Calculated properties

Calculations on the (100) surface of GaAlP2 (P-4m2) (13.6 Å film) with GGA-PBE yield an electron affinity of 4.45 eV.
With GGA-PBE, we obtain for a cadmium atom occupying a chromium lattice site (CdCr) in CuAlCr4S8 (I-4m2) (1-in-8 replacement) a net spin moment of the cell of 20 μB and a largest spin moment on one atom of 2.667 μB.
With r²SCAN, we obtain for Bi2O2Se (101) (I4/mmm) (3.7 Å slab) a calculated smallest direct gap of 2.216 eV.
Calculations on ordered PbS0.5Se0.5 (110) (P4/mmm) (6.0 Å slab) with HSE06@PBE yield a calculated band gap of 2.07 eV. Measurements on bulk PbS0.5Se0.5 (alloy, Fm-3m) find a band gap of 0.33 eV (300 K).